Calculated properties

According to DFT (PBEsol), Pd4Al3 (Immm) has an energy of formation of -0.7 eV/atom.

At the r2SCAN meta-GGA level, Ni3Sn-type LaAl3 (P63/mmc) shows an energy of formation of -0.5 eV/atom. In experiments on it, the formation enthalpy is -176 kJ/mol, or -0.456 eV/atom (powder, direct calorimetry).